Simulation summary

DFT-PBEsol run on Zr4Nb2CN5 (P-3m1, trigonal) finished: heat of formation = -1.5 eV per atom
DFT-PBEsol run on Sn2TeS (P4/mmm, tetragonal) finished: volume per atom = 28 Å^3/atom
DFT-PBE run on LaAlTa2S8 (Cm, monoclinic), -1% biaxial strain parallel to (001) finished: energy relative to the unstrained structure = 1.475 meV/atom, average in-plane stress (tensile positive) = -0.983 GPa
DFT-PBEsol run on iron(III) tantalate (FeTaO4) (Cmmm, orthorhombic) (remark: not the ground state) finished: heat of formation = -2.1 eV per atom
PET-MAD-S 1.6+D3(BJ) (machine-learned potential) run on PtS2 (P-3m1), +1.6% biaxial strain in the (0001) plane (remark: doubtful: it relaxed to a cell whose proportions differ from the given one's by over 8%; without LO-TO splitting) finished: highest phonon wavenumber at q = 0 (without LO–TO splitting) = 342 cm-1; vs lab value: PtS2 (P-3m1): highest zone-centre phonon = 343 cm⁻¹ (film, Raman)
DFT (LDA) run on Rb2PdTe2 (Immm, orthorhombic), +3% equibiaxial strain in (001), other strain components zero finished: mean NN distance = 3.023 Å, shortest Pd nearest-neighbour distance = 2.640 Å, first-shell Pd bond distance (max.) = 2.640 Å
GW (G0W0@PBE) run on rocksalt calcium oxide finished: computed VBM–CBM gap = 5.9 eV; vs lab value: band gap = 6.9 eV (rocksalt)
DFT-PBEsol run on nickel oxide (NiO) (P4_2/mmc, tetragonal), cell parameters taken from PdO finished: mean NN distance = 2.021 Å, average Ni-site bond length (4 nearest neighbors) = 2.021 Å
PBE0@PBE run on alpha-CdSO4 (Pmn21), -1.5% uniaxial strain along [001] finished: computed direct band gap = 5.918 eV
DFT (LDA) run on SiGe5N8 (Pm, monoclinic), +1.5% equibiaxial strain in (001), other strain components zero (remark: doubtful) finished: direction-averaged hole mass m_h (harmonic mean) = 1.499 m_0, energy relative to the unstrained structure = 7.314 meV/atom
PET-OMat-S (machine-learned potential) run on In4Sb3N (P-43m) finished: lowest Γ-point phonon frequency excluding acoustic modes (imaginary reported as negative) = 43.40 cm-1
DFT (r2SCAN) run on LuYGa2O6 (Imm2, orthorhombic) finished: lowest Γ-point phonon frequency excluding acoustic modes (imaginary reported as negative) = -70.56 cm-1, orientationally averaged electronic relative permittivity ε_r,∞ = 4.220, long-wavelength refractive index n_∞ averaged over polarisation directions = 2.054
DFT-PBE run on CdRuPAs (R3m, rhombohedral) finished: a = 3.848 Å, lattice parameter c = 20.57 Å, density ρ = 6.029 g/cm^3, mean NN distance = 2.356 Å
PBE+D3 run on CaCd2P2 (P-3m1, trigonal), -2% biaxial strain parallel to (0001) finished: effective mass of electrons = 0.11 m_0
DFT-PBE run on WHg3 (I4/mmm, tetragonal) finished: heat of formation = 0.9 eV per atom
DFT-PBE run on ZrTi2O6 (C2, monoclinic) finished: heat of formation = -3.1 eV per atom
vdW-DF-C09 run on WMo3S8 (Imm2), -2% biaxial strain in the (010) plane (remark: doubtful) finished: effective mass of electrons = 0.49 m_0
hybrid DFT (HSE06) run on WMoS4 (Pmma), at 1 GPa finished: computed VBM–CBM gap = 1.3 eV; vs lab value: WMoS4 (alloy, P63/mmc) at ambient pressure: band gap = 1.4 eV (photoluminescence at ambient conditions)
DFT-PBE run on Ti3VO6 (R3, rhombohedral) (remark: doubtful) finished: density of states within about 0.2 eV of the Fermi energy = 0.278 states/eV per atom, spin polarisation of the electronic states near the Fermi level = -68.36 %
DFT-PBE run on Ti3Mo3Al2C4 (P3m1, trigonal), +2% equibiaxial strain in (10-10), other strain components zero finished: mean NN distance = 2.238 Å, shortest Mo nearest-neighbour distance = 2.107 Å, first-shell Mo bond distance (max.) = 2.249 Å
MACE-MPA-0 (machine-learned potential) run on MnFePd3Ni3 (P2/m) finished: volume per atom = 13 Å^3/atom
r2SCAN+D3(BJ) run on InB5N3P3 (P3m1, trigonal) (remark: doubtful: the k-mesh, or the interpolation on it, may be too coarse) finished: density of states within about 0.4 eV of the Fermi energy = 0.090 states/eV per atom
DFT-PBEsol run on CdPdO2 (Pmna, orthorhombic) (remark: doubtful: it includes the strain energy of another functional's geometry) finished: heat of formation = -0.7 eV per atom
DFT (r2SCAN) run on ScLa2InO6 (R3, rhombohedral) finished: effective mass of electrons = 0.94 m_0
PET-OMat-S (machine-learned potential) run on 24R-silicon carbide, -1% biaxial strain parallel to (0001) finished: energy relative to the unstrained structure = 3.858 meV/atom, average in-plane stress (tensile positive) = -6.016 GPa
MACE-MPA-0 (machine-learned potential) run on SrBaMn2O5 (Pmmm, orthorhombic) finished: volume per atom = 14 Å^3/atom
TPSS run on SnGeSi2O8 (Imm2) finished: computed direct band gap = 2.673 eV
PBE0@PBE run on InGa5Te6, two-dimensional structure, in-plane ε_xx = ε_yy = -2.4% finished: computed direct band gap = 2.664 eV
DFT (LDA) run on LiGaO2 (P41212) finished: computed direct band gap = 3.311 eV; vs lab value: LiGaO2 (Pna21): band gap = 5.2 eV
DFT (LDA) run on AuAlSe2 (P-3m1, trigonal) finished: density of states within about 0.2 eV of the Fermi energy = 0.329 states/eV per atom, average Fermi velocity = 3.991 10⁵ m/s
DFT-PBE run on Ba3MgP2O (P4/mmm) finished: heat of formation = -1.3 eV per atom
DFT (r2SCAN) run on Mg2YTaO6 (P4/mmm, tetragonal) finished: heat of formation = -2.5 eV per atom